Computed values

With r2SCAN+D3(BJ), we obtain for ordered SnS1.75Se0.25 (Cm) a length of lattice vector a of 24.82 Å, a lattice parameter b of 3.682 Å, a unit-cell parameter c of 6.369 Å and a ∠(a, c) of the conventional cell of 104.9 degrees.
Calculations on a sheet of CdBrI (under -0.8% of biaxial strain in its plane) with DFT-PBEsol yield a length of lattice vector a of 4.073 Å and a vertical distance between the top and bottom atoms of 3.275 Å.
With DFT-r2SCAN, we obtain for gallium substituting for aluminum (GaAl) in Nb4AlC3 MAX phase (x_Ga = 16.7%) a length of lattice vector a of 3.142 Å, a unit-cell parameter c of 24.23 Å, an average bond length at the dopant site (12 nearest neighbors) of 3.010 Å and a lattice volume change on a per-atom basis of -0.075 %.
Experiment gives TiO (P-62m) a = 4.994, c = 2.877 Å (single crystal, X-ray diffraction). Experiment gives TiO (cubic, Fm-3m) a density of 4.93 g/cm³. With DFT-PBE, we obtain for epsilon-TiO a length of lattice vector a of 5.023 Å, a unit-cell parameter c of 2.877 Å, a theoretical density of 5.061 g cm⁻³, an average nearest-neighbor distance ⟨d_NN⟩ of 2.021 Å and a shortest nearest-neighbor distance of 1.976 Å.